Compound  Space group  System  measured  Method  Remark  Result
Co3ScB2  P6/mmm  -  -  PBEsol  -  formation energy -0.6 eV per atom
B4SbAsP2  Pm  1 + 1 superlattice  -  LDA (VWN)  -  calculated band-gap energy 0.3 eV
SrNiPtGe  P2/m  1 + 1 superlattice  -  PBEsol+DMFT  -  largest screened d-shell local moment in the paramagnetic phase 0.074 μB; largest instantaneous d-shell magnetic moment 0.946 μB; quasiparticle mass enhancement factor m*/mb 1.165
GaZnLiRh  Pm  (1+1) SL  -  OFR2  doubtful: it includes the strain energy of another functional's geometry  formation energy -0.4 eV per atom
NbScC2  P6_3/mmc  -  -  TPSS  -  D(E) averaged from about 0.4 eV below to about 0.4 eV above EF 0.273 states/eV per atom
VSe2H  -  free-standing 2D crystal, bilayer, one layer rotated by 180°, Se directly above H  -  LDA  -  IP 5.7 eV
3R-TaSe2  R3m  -  -  rev-vdW-DF2  -  D(E) averaged from about 0.4 eV below to about 0.4 eV above EF 0.664 states/eV per atom
U2SbAsSe2  P-4m2  (1+1) SL  -  BEEF-vdW  -  net spin moment 0.9 μ_B/atom
B19 AuTi martensite  -  -  AuTi (Pm-3m): volume = 17.23 Å³/atom (diffraction)  HISS  doubtful  volume 17 Å³/atom
AgAu  Pm-3m  1 + 1 superlattice  -  sX-LDA  -  volume 17 Å³/atom
Hf4Co2NiPd  Pmm2  1 + 1 superlattice  -  r2SCAN  -  average distance d_avg from Pd to the 9 nearest atoms 2.736 Å
Cu2AgTa  I4/mmm  -  -  PBEsol  -  formation energy 0.2 eV per atom